Within r2SCAN+D3(BJ), C2BiSbO6 [R3m] is found to have a Γ-point frequency of the computational cell's topmost phonon branch of 1498 cm^-1.

TaIrSi2 [Pmc21] was studied in optPBE-vdW, where its electronic density of states near the Fermi level (within about 0.2 eV) equals 0.319 states/eV per atom.

Within r2SCAN meta-GGA, Mn3HgTe4 [P1] (+3% uniaxial strain along [010]) is found to have a unit-cell parameter a of 4.455 Å, a b of 7.618 Å, a unit-cell parameter c of 7.719 Å, a volumetric mass density of 5.551 g/cc, a mean nearest-neighbour distance of 2.750 Å and a shortest Hg–X distance (X in the first shell) of 2.846 Å.

Within optB88-vdW, ordered SnS1.5Te0.5 [Pm] is found to have an electronic density of states near the Fermi level (within about 0.2 eV) of 0.160 states/eV per atom.

Within r2SCAN meta-GGA, BeZnTe2 [R3m] (-1.2% biaxial strain in the (0001) plane) is found to have an out-of-plane strain ε⊥ for the (0001) orientation of 0.602 %.

In2AsAlSb4 [Pm] was studied in r2SCAN meta-GGA, where its electronic density of states near the Fermi level (within about 0.2 eV) equals 0.051 states/eV per atom.

V3Pd4 [P6/mmm] was studied in HISS, where its average volume per atom equals 13.9 Å^3/atom.

Within HSE12, MgCd2Nd [Fm-3m] is found to have a computed electronic band gap of 0.00 eV.

Within r2SCAN+D3(BJ), Ca2In2S5 [P-3m1] (-0.8% biaxial strain in the (0001) plane) is found to have an average volume per atom of 24.6 Å^3/atom.

Within AM05, Y2NiN2 [I4/mmm] (remark: doubtful: it includes the strain energy of another functional's geometry) is found to have a formation enthalpy of -1.34 eV atom⁻¹.

Within HSE06 hybrid DFT, EuIrCuZn [R3m] is found to have an average volume per atom of 20.8 Å^3/atom.

Within MACE-MPA-0 (machine-learned potential), TiAuAl [P-62m] is found to have an average volume per atom of 16.7 Å^3/atom.

Within HSE06 hybrid DFT, VOs [Pm-3m] is found to have an average volume per atom of 13.4 Å^3/atom.

tantalum digermanide (TaGe2) [Fddd] was studied in GAM (remark: doubtful: it relaxed to a cell whose proportions differ from the given one's by over 8%), where its electronic density of states near the Fermi level (within about 0.2 eV) equals 0.411 states/eV per atom.

Within r2SCAN meta-GGA, KNaLiP [R3m] (remark: doubtful) is found to have a harmonic average of the effective mass of holes over crystal directions of 0.785 m_0.

ZnYGaSe2STe [P1] was studied in TASK, where its effective mass of electrons equals 0.53 m_0.

Within r2SCAN meta-GGA, Cs5H3F2 [C2/m] (remark: doubtful) is found to have a harmonic average of the effective mass of holes over crystal directions of 2.076 m_0.

Within HSE06 hybrid DFT, ordered Mg0.5Zn0.5O [P63mc] (at 9 GPa) is found to have a computed lowest direct bandgap of 3.613 eV. When Mg0.5Zn0.5O (alloy, P63mc) is measured, the band gap is 4.5 eV (film).

MnFe2Ga [Fm-3m] was studied in DFT (PBEsol) (remark: not the ground state), where its frequency of the lowest Γ-point optical mode (negative values denote imaginary frequencies) equals 232.9 cm^-1.

MoIr2Si2 [P-3m1] was studied in r2SCAN+rVV10, where its average volume per atom equals 14.7 Å^3/atom.

Within DFT (PBEsol), Ag3TaSe2Te2 [Cmm2] is found to have a harmonic average of the effective mass of holes over crystal directions of 0.455 m_0, a GH of 11.99 GPa, a Young's modulus E in the Hill approximation of 30.93 GPa, a Poisson's ratio νH in the Hill approximation of 0.290 and an aggregate compressional wave velocity VP of 2.519 km/s.

Within r2SCAN meta-GGA, TaWGe2Si2 [Cmmm] is found to have a λ of 0.233 and a 300 K electron mean free path of 14.28 nm.

Within DFT (PBEsol), ordered Ta1.5Nb0.5VC3 [P4mm] is found to have an elastic stiffness constant C33 of 700.0 GPa, an elastic stiffness constant C44 of 174.8 GPa, a Poisson's ratio νH in the Hill approximation of 0.230, an aggregate compressional wave velocity VP of 7.526 km/s, a transverse sound velocity vt of the polycrystalline aggregate of 4.458 km/s and a ΘD (elastic) of 674.9 K.

D022-type trinickel aluminide was studied in OFR2, where its average volume per atom equals 10.9 Å^3/atom.

Within HSE06 hybrid DFT, rutile-type ruthenium(IV) oxide (-1.5% biaxial strain in the (110) plane) is found to have an electronic density of states near the Fermi level (within about 0.2 eV) of 0.189 states/eV per atom, an energy difference ΔE with respect to the unstrained lattice of 11.25 meV atom⁻¹ and a mean biaxial stress (tension positive) of -12.14 GPa.

ZrMoZn4 [F-43m] (+0.5% biaxial strain in the (111) plane) was studied in r2SCAN meta-GGA (remark: without LO-TO splitting), where its highest Γ-point phonon frequency equals 318 cm^-1.

Within r2SCAN+SOC, ordered Sn0.9Si0.1 [R3m] (+3% biaxial strain in the (0001) plane) is found to have a computed electronic band gap of 0.00 eV.

Within r2SCAN+SOC, VTaGe4 [C2/m] (at 20 GPa) is found to have an average volume per atom of 13.8 Å^3/atom.

L12 MnPt3 was studied in AM05, where its magnetic moment equals 1.05 Bohr magnetons per atom. Experimentally, MnPt3 (Pm-3m) has a saturation moment per atom of 1.01 μB.

Within BEEF-vdW, WSSe [R3m] is found to have a frequency of the lowest Γ-point optical mode (negative values denote imaginary frequencies) of 194.8 cm^-1.

Within DFT (PBEsol), TaNi2Al [Fm-3m] (on the lattice of TaNi2Ga) is found to have a mean nearest-neighbour distance of 2.557 Å and a mean distance between the aluminum site and the 8 closest atoms of 2.557 Å.

Within HSE06 hybrid DFT, BiSb3Se4Te2 [R3m] is found to have a computed lowest direct bandgap of 0.799 eV and a harmonic average of the effective mass of holes over crystal directions of 0.289 m_0.